Computed values

- orthorhombic CoPdPAs [Pmm2]: GGA-PBEsol cell volume per atom 14.2 A^3/atom
- monoclinic ordered Cd0.8Hg0.2Se [Cm]: GGA-PBEsol cell volume per atom 28.4 A^3/atom
- trigonal Al2NP [P3m1]: LDA cell volume per atom 14.7 A^3/atom
- tetrataenite (NiFe), under biaxial strain of -1.5% in the (001) plane: EAM (force field) cell volume per atom 10.2 A^3/atom [experiment: unstrained NiFe (P4/mmm): volume 11.49 Å³/atom (diffraction)]
- SnSiO4 [C2/c]: MACE-MPA-0+D3(BJ) (machine-learned potential) cell volume per atom 18.0 A^3/atom
- monoclinic AgCrS2 [C2/m]: GGA-PBEsol cell volume per atom 18.0 A^3/atom [experiment: AgCrS2 (R3m): volume 18.11 Å³/atom (diffraction)]
- monoclinic ordered W0.5Mo0.5SeTe [P21/m], under biaxial strain of +1.6% in the (001) plane: PBE+D3(BJ) cell volume per atom 23.0 A^3/atom
- Au2GaAlS4 [I-4], at 1.5 GPa: PET-MAD-S 1.6+D3(BJ) (machine-learned potential) cell volume per atom 20.3 A^3/atom
- orthorhombic Ga6SbBi5 [Pmm2], +1.6% uniaxial deformation along [100]: GGA-PBEsol cell volume per atom 31.3 A^3/atom
- Ba2BiTaO6 [P4/mmm], at 16 GPa: CHGNet 0.3.0 (machine-learned potential) cell volume per atom 14.7 A^3/atom
- hexagonal W5MoN6 [P-6m2], under an applied pressure of 5 GPa: PET-OMAD-S (machine-learned potential) cell volume per atom 9.9 A^3/atom
- cubic RbNiF3 [Pm-3m]: GGA-PBE cell volume per atom 14.0 A^3/atom [experiment: RbNiF3 (P63/mmc): volume 14.09 Å³/atom (diffraction)]
- orthorhombic ordered Hf0.25Zr0.75O2 [Pmm2], +2.4% uniaxial deformation along [001]: PET-OMAD-S+D3(BJ) (machine-learned potential) cell volume per atom 11.0 A^3/atom
- rhombohedral ordered NaTa0.5Nb0.5O3 [R-3]: SevenNet-l3i5 (machine-learned potential) cell volume per atom 12.3 A^3/atom
- monoclinic ordered Zr0.25Ti0.75O2 [Cm], under biaxial strain of +2.4% in the (100) plane: GGA-PBE cell volume per atom 13.2 A^3/atom
- tetragonal Ca4CI4 [I4/mmm], under an applied pressure of 4.5 GPa: PBE+D3(BJ) cell volume per atom 25.8 A^3/atom